Simulation summary

crystal  space group  experimental value  theory  volume [Å³ per atom]
tetragonal Al4Nb2Sc  I4/mmm  -  r2SCAN  17.8
Ca3RhGe3  Cmcm  -  r2SCAN  22.0
tetragonal SnZn3Ba2Ge4  P-4m2  -  r2SCAN  23.2
orthorhombic Pt2Co  Cmcm  -  r2SCAN  14.2
tetragonal Cu4Ta5Ge4  I4/m  -  r2SCAN  14.8
tetragonal Ir4SmB4  P4_2/n  -  r2SCAN  12.8
NASICON-type RbSn2P3O12  -  volume = 13.39 Å³/atom (293 K, diffraction)  r2SCAN  13.4
rhombohedral La2PTe  R-3m  -  r²SCAN+rVV10  30.5
tetragonal RuZrSc4  P4/mmm  -  r2SCAN  22.1
tetragonal Sn2Zn2Ba  I4/mmm  Sn2Zn2Ba (P4/nmm): volume = 24.92 Å³/atom (diffraction)  r2SCAN  25.5
monoclinic InHgRbCl4  P2_1/m  -  r²SCAN+rVV10  31.6
tetragonal ZnZr5Sb9  P4/n  -  r2SCAN  23.5
orthorhombic Lu2TlF7  Cmmm  -  r2SCAN  16.3
monoclinic Cd2Rb3CsGe2  Pm  -  r2SCAN  38.5
triclinic C9H8BrNO2  P-1  volume = 11.08 Å³/atom (296 K, diffraction)  r²SCAN+rVV10  10.0
CeCu5Sn  Pnma  -  r2SCAN  15.8